compound; symmetry; measured; functional; average volume per atom [Å3/atom]
Sn4O9P2; I-4, tetragonal; -; r2SCAN+rVV10; 16.1
RbIBr2; Pnma, orthorhombic; -; r2SCAN+rVV10; 36.1
CuScAsCl; P-3m1, trigonal; -; r2SCAN meta-GGA; 20.4
Cd3O5H4; P-3m1, trigonal; -; r2SCAN+rVV10; 10.4
ordered Mg0.8Zn0.2PtGe; Pnma, orthorhombic; -; r2SCAN meta-GGA; 16.9
gallium β-alumina (Al11GaO17); -; -; r2SCAN+rVV10; 10.6
BeP2O6; C2221, orthorhombic; BeP2O6 (P21/c): volume = 11.51 Å³/atom (diffraction); r2SCAN+rVV10; 13.5
Nb2CsHO5; Pna21, orthorhombic; -; PBE0; 15.9
lithium lanthanum iodide (Li3LaI6); C2/m, monoclinic; -; r2SCAN+rVV10; 34.7
hafnium titanium hydride (HfTiH3); R3m, rhombohedral; -; DFT (PBEsol); 9.2
Nb3AsTe3; P63/m, hexagonal; -; r2SCAN meta-GGA; 24.4
BaCuAg intermetallic; P-6m2, hexagonal; -; r2SCAN meta-GGA; 27.3